DFT results

AlBr6Cs2Cu (space group P4/mmm) by PET-OMAD-S (machine-learned potential) -> elastic constant C44 14.53 GPa
vanadium monoboride (space group Fm-3m) by DFT (LDA) -> elastic constant C44 109.8 GPa, Poisson's ratio (Hill average) 0.247, longitudinal speed of sound in a polycrystal 9.280 km/s, transverse speed of sound in a polycrystal 5.378 km/s, elastic Debye temperature 843.5 K
Co5Pd2Pt (space group P3m1) by EAM (force field) -> elastic constant C44 57.36 GPa
Fe3Mn3Pd (space group R3) by PET-OMat-S (machine-learned potential) -> elastic constant C44 51.19 GPa, Poisson's ratio (Hill average) 0.272, longitudinal speed of sound in a polycrystal 4.680 km/s, transverse speed of sound in a polycrystal 2.619 km/s, elastic Debye temperature 377.0 K
Ge3STe2 (space group I4/mmm) by DFT (LDA) -> elastic constant C44 27.15 GPa, Poisson's ratio (Hill average) 0.207, longitudinal speed of sound in a polycrystal 4.473 km/s, transverse speed of sound in a polycrystal 2.717 km/s, elastic Debye temperature 313.0 K
HgS3Zn2 (space group P6_3mc) by Stillinger-Weber (force field) -> elastic constant C44 21.98 GPa
Cs2ThF6 (space group P-62m) by SevenNet-0 (machine-learned potential) -> elastic constant C44 10.25 GPa, Poisson's ratio (Hill average) 0.328, longitudinal speed of sound in a polycrystal 3.295 km/s, transverse speed of sound in a polycrystal 1.667 km/s, elastic Debye temperature 204.8 K
ordered HgSe0.5Te0.5 (space group P3m1), using the Cd2SeTe cell parameters by Stillinger-Weber (force field) -> elastic constant C44 14.61 GPa, Poisson's ratio (Hill average) 0.346, longitudinal speed of sound in a polycrystal 2.881 km/s, transverse speed of sound in a polycrystal 1.397 km/s, elastic Debye temperature 149.2 K
ordered Ge0.75Sn0.25 (space group P-6m2) by MACE-MPA-0 (machine-learned potential) -> elastic constant C44 24.48 GPa
face-centered cubic scandium by PBE+SOC -> elastic constant C44 35.59 GPa, Poisson's ratio (Hill average) 0.315, longitudinal speed of sound in a polycrystal 5.233 km/s, transverse speed of sound in a polycrystal 2.719 km/s, elastic Debye temperature 311.1 K [expt.: Sc (P63/mmc): Poisson's ratio = 0.279 (polycrystal, 295 K), longitudinal speed of sound = 5.57 km/s, transverse speed of sound = 3.07 km/s (polycrystal, transducer transit time), Debye temperature = 360 K (calorimetric, low-temperature limit)]
SrCdO2 (space group R-3m), on the lattice of SrCaO2 by SevenNet-l3i5 (machine-learned potential) -> elastic constant C44 24.54 GPa, Poisson's ratio (Hill average) 0.359, longitudinal speed of sound in a polycrystal 4.437 km/s, transverse speed of sound in a polycrystal 2.083 km/s, elastic Debye temperature 277.7 K
Cu2RhCoAl4 (space group P4/mmm) by SevenNet-l3i5 (machine-learned potential) -> elastic constant C44 69.16 GPa
CeFe2Ge2La (space group P4mm) by PET-OMat-S (machine-learned potential) -> elastic constant C44 6.64 GPa
ordered In0.4Ga0.6N (space group R3m) by MACE-MPA-0 (machine-learned potential) -> elastic constant C44 50.54 GPa, Poisson's ratio (Hill average) 0.283, Vickers hardness (empirical estimate) 9.627 GPa, longitudinal speed of sound in a polycrystal 5.778 km/s, transverse speed of sound in a polycrystal 3.179 km/s, elastic Debye temperature 444.2 K
AlC2Hf3 (space group P6_3/mmc), using the Ti3AlC2 cell parameters by MACE-MPA-0 (machine-learned potential) -> elastic constant C44 187.3 GPa, Poisson's ratio (Hill average) 0.294, longitudinal speed of sound in a polycrystal 6.528 km/s, transverse speed of sound in a polycrystal 3.525 km/s, elastic Debye temperature 502.1 K
w-indium mononitride by DFT-PBEsol (remark: doubtful) -> elastic constant C44 46.80 GPa, Poisson's ratio (Hill average) 0.327, Vickers hardness (empirical estimate) 7.967 GPa, longitudinal speed of sound in a polycrystal 5.456 km/s, transverse speed of sound in a polycrystal 2.765 km/s, elastic Debye temperature 370.1 K [expt.: Vickers hardness = 11.2 GPa, Debye temperature = 660 K (298 K); InN (P63mc): C44 = 55 GPa (film, grazing-incidence inelastic x-ray scattering)]